First-principles data

compound  space group  system  observed  functional  remark  result
monoclinic KNaCr2Se4  C2/m, #12  spin-restricted  -  SCAN  -  energy referenced to the state obtained from a ferromagnetic (FM) initial guess 2082 meV per Cr atom
CdZn3S4  P3m1  +1.5% biaxial strain in the (0001) plane  -  DFT-PBEsol  -  harmonic average of the effective mass of holes over crystal directions 0.529 mₑ; E_strained − E_unstrained 3.367 meV atom⁻¹; mean in-plane normal stress in the tension-positive convention 1.916 GPa
cubic ordered ZnSe0.25S0.75  P-43m, #215  -  -  Stillinger-Weber (force field)  -  cell volume per atom 20.8 Å3/atom
orthorhombic WO3  Cmcm, #63  biaxial ε∥ = +1.6%, (010) plane  unstrained WO3 (P21/c): band gap = 2.75 eV  mBJ  -  calculated VBM–CBM gap 2.05 eV
hexagonal Be  P63/mmc, #194  +1.6% biaxial (0001) strain at constant perpendicular cell length  -  optB86b-vdW  -  D(E) averaged from about 0.2 eV below to about 0.2 eV above EF 0.070 states/eV per atom; E_strained − E_unstrained 3.995 meV atom⁻¹; mean in-plane normal stress in the tension-positive convention 4.893 GPa
NiO  R-3m  -  NiO (Fm-3m): volume = 9.08 Å³/atom (diffraction)  SevenNet-0 (machine-learned potential)  -  cell volume per atom 9.4 Å3/atom
Al3GaP4  P-43m  +0.75% uniaxial strain along [001]  -  DFT-PBEsol  without LO-TO splitting  highest-frequency Γ mode without LO–TO splitting 433 cm-1
Ge4SSe2Te  Pm  -  -  rev-vdW-DF2  -  cell volume per atom 24.1 Å3/atom
monoclinic Ta2NbW2C5  C2/m, #12  uniaxial strain ∥ [001]: -1.5%  -  DFT-r2SCAN  -  cell volume per atom 10.8 Å3/atom
Zr3Ti2N5  C2/m  -4.5% biaxial strain in the (100) plane, other dimensions held  -  DFT-PBE  -  average nearest-neighbor distance ⟨dNN⟩ 2.099 Å; smallest first-neighbour distance of zirconium 2.142 Å; longest Zr bond length in the first coordination shell 2.282 Å
Mg2SO  P4/mmm  +1% biaxial strain in the (001) plane  -  BLYP  -  calculated minimum direct energy gap 2.905 eV
Pb2O3  P21/c  -  volume = 15.28 Å³/atom (diffraction)  DFT-PBE  -  cell volume per atom 16.4 Å3/atom